In experiments on Nd3Sb5O12 (I-43m), the volume is 16.80 Å³/atom (diffraction). DFT (r2SCAN) predicts that Nd3Sb5O12 (space group I-43m) has a V/N of 16.9 Å³ per atom. DFT (r2SCAN) gives TaZn2 (space group No. 194) a linear thermal expansion coefficient α_a at 300 K of 10.0 ppm/°C, an α_b (300 K) of 10.0 ppm/°C and an α_c(300 K) of 10.9 ppm/°C. DFT (r2SCAN) gives Ba3HfO9Zr2 (space group No. 164) (at 300 K) a lattice thermal conductivity κ_L of 4.7 W/(m·K), a monoisotopic lattice thermal conductivity of 4.7 W/(m·K), a lattice thermal conductivity of a polycrystal with 100 nm grains of 3.9 W/(m·K), a lattice thermal diffusivity of 2.0 mm²/s, a volumetric heat capacity at constant volume of 2.34 MJ/(m³ K) and an anharmonic phonon linewidth as a percentage of phonon frequency (weighted by heat capacity) of 3.1. DFT (r2SCAN) predicts that F12K2OZr3 (space group No. 166) has a Fröhlich coupling constant α for holes of 30.4 and an average ħω_LO of 51 meV.